Calculated properties

compound & symmetry & case & theory & atomic volume [Å³ per atom] & expt. \\
\hline
Hf2InGa & P4/mmm & - & DFT-PBEsol & 19 & - \\
anticotunnite Li2O & - & (001)-plane biaxial strain: -2.4% & vdW-DF3-opt1 & 7 & unstrained Li2O (Fm-3m): volume 8.22 Å³/atom (diffraction) \\
Ti2CuAs4 & P-4m2 & - & DFT (r2SCAN) & 17 & - \\
LaGeAl3 & I4mm & - & hybrid DFT (HSE06) & 21 & - \\
LaY3Se4 & Pm-3m & - & DFT-PBEsol & 24 & - \\
Ti3MoC3N & Amm2 & - & AM05 & 10 & - \\
VInO2 & R-3m & - & vdW-DF-C09 & 13 & - \\
RbMgCuSe2 & Cmme & - & DFT (r2SCAN) & 27 & - \\